Simulation summary

Formula	Symmetry	Case	Theory	Volume [Å³/atom]	expt.
Ruddlesden–Popper bilayer strontium ruthenate	I4/mmm	biaxially strained by -0.75% in the (100) plane	PET-OMat-S (machine-learned potential)	13.3	unstrained Sr3Ru2O7 (I4/mmm): volume = 12.96 Å³/atom (diffraction)
ThSbSe	P4/nmm	-	r²SCAN	26.9	-